Calculations on substitutional chromium on the molybdenum site (CrMo) in ordered W0.5Mo0.5O3 (P4mm, tetragonal) (1 out of 4) with PBE0 (remark: doubtful) yield a calculated widest gap in the density of states around EF of 1.308 eV. Calculations on substitutional gallium on the germanium site (GaGe) (site 1 of 2) in ScGe2SbTe5 (P3m1, trigonal) (1 out of 8) with LDA yield a calculated widest gap in the density of states around EF of 0.399 eV and a calculated energy gap between occupied and unoccupied states of 0.000 eV. Experimentally, H2CdO2 (P-3m1) has a band gap of 4.45 eV (nanostructure, 40 nm, optical absorption). Calculations on a neutral oxygen interstitial (O_i) in H2CdO2 (P-3m1, trigonal) (biaxial ε∥ = -1.6%, (0001) plane in the ordered lattice's basis, cell size 45 atoms) with PBE+D3 yield a calculated widest gap in the density of states around EF of 1.514 eV and a calculated energy gap between occupied and unoccupied states of 1.514 eV. Measurements on undoped WSe2 (layer-type, P63/mmc) find a band gap of 1.2 eV. Calculations on substitutional sulfur on the selenium site (SSe) in 2H-tungsten diselenide (1 out of 16) with optB88-vdW yield a calculated widest gap in the density of states around EF of 0.930 eV and a calculated energy gap between occupied and unoccupied states of 0.930 eV. In experiments on undoped KTa0.5Nb0.5O3 (alloy), the band gap is 3.6 eV. Calculations on a neutral niobium-on-tantalum antisite (NbTa) in K2TaNbO6 (P4/mmm, tetragonal) (calculated in a cell of 40 atoms) with HSE06@PBE yield a calculated widest gap in the density of states around EF of 3.488 eV and a calculated energy gap between occupied and unoccupied states of 3.488 eV. With HSE06@PBE, we obtain for a neutral silicon-on-germanium antisite (SiGe) in ordered Ge0.5Si0.5O2 (P21/c, monoclinic) (calculated in a cell of 36 atoms) a calculated widest gap in the density of states around EF of 4.642 eV and a calculated energy gap between occupied and unoccupied states of 4.642 eV. Calculations on In3Al2P4As (Cm, monoclinic) with LAK yield a calculated widest gap in the density of states around EF of 2.094 eV and a calculated energy gap between occupied and unoccupied states of 2.094 eV. Calculations on HfZrN2F2 (P-4m2, tetragonal) with LAK yield a calculated widest gap in the density of states around EF of 4.031 eV and a calculated energy gap between occupied and unoccupied states of 4.031 eV. Calculations on Sb substituting for Ge in Mg2SnGeO6 (R3) (1 in 4) with PBE yield a calculated widest gap in the density of states around EF of 2.436 eV and a calculated energy gap between occupied and unoccupied states of 0.000 eV. Experimentally, GaAs0.75P0.25 (alloy, F-43m) has a band gap of 1.72 eV (film, photoluminescence). With BLYP, we obtain for substitutional tellurium on the phosphorus site (TeP) in ordered GaAs0.75P0.25 (P-43m, cubic) (1 out of 4) a calculated widest gap in the density of states around EF of 0.611 eV and a calculated energy gap between occupied and unoccupied states of 0.000 eV. In experiments on undoped SiO2 (quartz, P3121), the band gap is 9.0 eV (approximate). Calculations on a neutral missing silicon atom (VSi) (site 1 of 2) in silica (P213, cubic) (calculated in a cell of 24 atoms) with HSE06 yield a calculated widest gap in the density of states around EF of 3.684 eV, a calculated energy gap between occupied and unoccupied states of 2.547 eV, a M_tot per cell of 4 μB and a maximum spin magnetic moment on a single atom of 0.752 μB. In the lab, undoped PbS0.5Se0.5 (alloy, Fm-3m) shows a band gap of 0.33 eV (300 K). With HSEsol, we obtain for a neutral sulfur-on-selenium antisite (SSe) in ordered PbS0.5Se0.5 (R-3m, rhombohedral) (calculated in a cell of 28 atoms) a calculated widest gap in the density of states around EF of 0.895 eV and a calculated energy gap between occupied and unoccupied states of 0.895 eV. In the lab, Mg0.5Zn0.5O (alloy) shows a band gap of 4.5 eV (film). With LDA, we obtain for Ga substituting for Zn in MgZnO2 (Cmmm) (under +1.6% of biaxial strain in the (001) plane ({001} on the underlying tetragonal axes), 1 in 8) a calculated widest gap in the density of states around EF of 1.843 eV and a calculated energy gap between occupied and unoccupied states of 0.000 eV. Calculations on substitutional gold on the silver site (AuAg) in Cs2YAgF6 (Fm-3m, cubic) (1 out of 4) with HSE06@PBE yield a calculated widest gap in the density of states around EF of 3.599 eV and a calculated energy gap between occupied and unoccupied states of 3.599 eV. Experiment gives W0.5Mo0.5Se2 (monolayer, P63/mmc) an optical gap of 1.65 eV (monolayer, 12 K, photoluminescence). With PBE+D3(BJ), we obtain for a neutral missing selenium atom (VSe) (next to 1 Mo and 2 W) in ordered W0.5Mo0.5Se2 (Pmma, orthorhombic) (calculated in a cell of 24 atoms) a calculated widest gap in the density of states around EF of 0.463 eV and a calculated energy gap between occupied and unoccupied states of 0.463 eV. When undoped CdS (cubic, F-43m) is measured, the band gap is 2.41 eV. Calculations on a neutral sulfur-on-cadmium antisite (SCd) in cubic cadmium sulfide (F-43m, cubic) (calculated in a cell of 32 atoms) with PBE yield a calculated widest gap in the density of states around EF of 0.700 eV and a calculated energy gap between occupied and unoccupied states of 0.700 eV. With optB88-vdW, we obtain for S substituting for Cl (site 3 of 3) in Cu4Cl3Br (P3m1) (1 in 12) a calculated widest gap in the density of states around EF of 1.115 eV and a calculated energy gap between occupied and unoccupied states of 0.000 eV. With PBE, we obtain for a sheet of Si2CO2 a calculated widest gap in the density of states around EF of 2.708 eV and a calculated energy gap between occupied and unoccupied states of 2.708 eV. With HSE06, we obtain for a neutral missing oxygen atom (VO) (site 2 of 8) in ordered Hf0.75Zr0.25O2 (P1, triclinic) (calculated in a cell of 24 atoms) a calculated widest gap in the density of states around EF of 3.278 eV and a calculated energy gap between occupied and unoccupied states of 1.940 eV. With PW91, we obtain for a neutral P interstitial in Ga7P4As3 (R3) (42-atom cell) a calculated widest gap in the density of states around EF of 0.802 eV and a calculated energy gap between occupied and unoccupied states of 0.000 eV. In experiments on undoped TiO2 (phase not stated), the band gap is 3.2 eV (pure). Calculations on a neutral O vacancy in TiO2 (Fd-3m) (24-atom cell) with GFN1-xTB (tight binding) (remark: doubtful) yield a calculated widest gap in the density of states around EF of 1.564 eV. As measured, undoped BN (hexagonal layered, P63/mmc) has a band gap of 6.08 eV (two-photon excitation spectroscopy). With RPBE, we obtain for C substituting for N in w-BN (P63mc) (1 in 18) a calculated widest gap in the density of states around EF of 4.783 eV and a calculated energy gap between occupied and unoccupied states of 0.000 eV. In experiments on unstrained RbCl (NaCl type, Fm-3m), the band gap is 8.2 eV. With PBE0@PBE, we obtain for rubidium chloride (Cmmm, orthorhombic) (-1.2% biaxial strain in the (110) plane) a calculated widest gap in the density of states around EF of 7.271 eV and a calculated energy gap between occupied and unoccupied states of 7.271 eV. With PBE0, we obtain for In2PAs (P-4m2) a calculated widest gap in the density of states around EF of 1.503 eV and a calculated energy gap between occupied and unoccupied states of 1.503 eV.